formula, space group, system, method, remark, result, experimental value
MoV2NbC4, Pmm2, at 5 GPa, PBEsol, -, density of states within about 0.2 eV of the Fermi level 0.780 states/eV per atom, -
PbGe3Se4, Pm, -, PBEsol, doubtful: it includes the strain energy of another functional's geometry, formation energy -0.28 eV/atom, -
Sr2ZrPbS6, P-3m1, at 4.5 GPa, PBEsol, -, volume 22.0 Å³/atom, -
Sn3GeS8, -, "nanosheet, +3% uniaxial strain along a shortest lattice vector", PBEsol, -, electron effective mass 0.41 m_e, -
In3NPAs, P3m1, -, TPSS, -, theoretical band gap 0.00 eV, -
Cs2SiCl2F4, I4/mmm, +1% biaxial strain in the (110) plane, vdW-DF-C09, -, electron effective mass 0.57 m_e, -
MgZnSe2, P3m1, -, GW (G0W0 from PBE), -, theoretical smallest direct gap 2.697 eV, -
Li6PAs, P4/mmm, -, PET-OMAD-S (machine-learned potential), -, shear modulus (Hill average) 15.74 GPa; Young's modulus (Hill average) 41.23 GPa; elastic constant C11 55.27 GPa; elastic constant C12 29.45 GPa; elastic constant C13 26.27 GPa; elastic constant C33 50.61 GPa, -
cubic rubidium trifluoromanganate, -, -, PBEsol, -, lattice constant a 4.208 Å; density 4.399 g/cm³; mean distance to the nearest neighbour 2.278 Å, "a = 4.25 Å (cubic, X-ray diffraction), density 4.298 g/cm³ (single crystal, 298 K, X-ray lattice constant)"
PbSi2, I-4m2, -, r2SCAN, -, lowest optical phonon at the zone centre (negative if imaginary) 43.63 cm⁻¹, -
CaPb3, Pm-3m, -, PET-OMat-S (machine-learned potential), -, volume 30.6 Å³/atom, volume 29.25 Å³/atom (diffraction)
RuPtCu2Al8, C222, -1.5% biaxial strain in the (001) plane, PBEsol, -, "density of states within about 0.4 eV of the Fermi level 0.415 states/eV per atom; energy relative to the unstrained cell 4.698 meV/atom; mean in-plane stress, positive in tension -3.533 GPa", -
zinc-blende AlAs, F-43m, -3% biaxial strain in the (001) plane, PBE, -, density 3.717 g/cm³; mean distance to the nearest neighbour 2.456 Å; shortest distance from Al to its first shell of neighbours 2.456 Å; longest distance from Al to its first shell of neighbours 2.456 Å; strain normal to the (001) plane 2.758 %, "unstrained AlAs (cubic, F-43m): density 3.731 g/cm³ (single crystal)"
InGa3Te4, P3m1, -, PET-OMat-S+D3(BJ) (machine-learned potential), -, volume 31.1 Å³/atom, -
WSnS4, Pmma, -, r2SCAN+rVV10, doubtful: it relaxed to a cell whose proportions differ from the given one's by over 8%, volume 21.2 Å³/atom, -
Ga3AlAs4, Pm, "+2% biaxial strain in the (001) plane, other dimensions held", PBEsol, -, "mean in-plane stress, positive in tension 3.237 GPa", -